Calculated properties

Compound, Symmetry, Case, Method, Remark, Formation energy [eV/atom], experimental value
W3Co3Ge2Si, P-62m, -, PBEsol, -, -0.12, -
Ti2ZrS5Se, P3m1, -, PET-MAD-S 1.6 (machine-learned potential), doubtful: it includes the strain energy of another functional's geometry, -1.55, -
ordered Ge0.25Si0.75O2, R3m, -, MACE-MPA-0 (machine-learned potential), -, -2.64, -
SrHfO3 (strontium hafnate), Imma, -, SevenNet-0 (machine-learned potential), -, -3.43, "SrHfO3 (Pnma): formation enthalpy -1784 kJ/mol (298 K, Kubaschewski's thermochemical tables)"
Y2CrMnO6, P-6m2, -, PBE, -, -2.67, -
SbTaF8, Cmmm, -, PBE+D3(BJ), -, -2.67, -
ordered CdS0.5Se0.5, Pmc2_1, ordered Pmc21 structure with 25% unlike-atom pairs, PBE, -, -0.64, -
FeCoNi6, P4/mmm, -, PBEsol, -, -0.02, -
CaLa2TiO6, R-3, -, PBE, -, -3.26, -
ordered Zr0.5Hf0.5O2, P4/mmm, -, r2SCAN, -, -3.71, -
Li2CuAs, Fm-3m, -, vdW-DF-cx, -, -0.30, -
ordered CuS0.5Se0.5, P3m1, -, rev-vdW-DF2, -, -0.21, -
Fe4C, P-43m, -, AM05, doubtful: it includes the strain energy of another functional's geometry, 0.56, -
AuNaTe4, P2/c, -, MACE-MPA-0 (machine-learned potential), doubtful: it relaxed to a cell whose proportions differ from the given one's by over 8%, -0.28, -
Zn2PBr, P-6m2, -, MACE-MPA-0 (machine-learned potential), doubtful: it includes the strain energy of another functional's geometry, -0.02, -
Mo5B2Si, I4/mcm, -, LDA, doubtful: it includes the strain energy of another functional's geometry, -0.45, -
Pb2CoHgO4, P4/mmm, -, r2SCAN, doubtful: it includes the strain energy of another functional's geometry, -0.88, -
AgZn3SbO6, R-3c, -, PW91, doubtful: it includes the strain energy of another functional's geometry, -1.07, -
LaAlS3, I-4m2, -, r2SCAN, doubtful: it includes the strain energy of another functional's geometry, -1.75, -
WC-type vanadium nitride, -, -, PBE, doubtful: it includes the strain energy of another functional's geometry, -1.10, VN (Fm-3m): formation enthalpy -217.2 kJ/mol (298 K)
ordered Mg0.5Zn0.5Ag3, P4/mmm, -, r2SCAN, -, -0.07, -
Fe4Co3Ni, Cmmm, -, PBEsol, doubtful: it includes the strain energy of another functional's geometry, 0.01, -
BP (boron phosphide), P-6m2, -, MACE-MPA-0 (machine-learned potential), doubtful: it includes the strain energy of another functional's geometry, 0.00, "BP (cubic, F-43m): formation enthalpy -27.6 kcal/mol (298 K)"
Rb4PtPd, R-3m, -, PET-OMat-S (machine-learned potential), -, 0.07, -
Hf2SnSe6, P-3m1, -, PBE, doubtful: it includes the strain energy of another functional's geometry, -0.99, -
WVSe4, P2_1/c, magnetic ordering: ferromagnetic, RPBE, doubtful: it includes the strain energy of another functional's geometry, -0.24, -
Cs2TaNbO6, Pmm2, -, PBE, -, -2.54, -
K2AgAlCl6, Fm-3m, -, LDA, -, -1.68, -
W2CrO9, P4/mmm, -, PBEsol, -, -1.86, -
TiO2 (titanium dioxide), P3_121, -, LDA, doubtful: it includes the strain energy of another functional's geometry, -3.22, "TiO2 (orthorhombic): formation enthalpy -912 kJ/mol, or -3.15 eV/atom (293 K)"
Ag2FeGaF7, Imma, -, PBE+U, -, -2.24, -
PbHgS2, R-3m, -, PBE, doubtful: it includes the strain energy of another functional's geometry, -0.22, -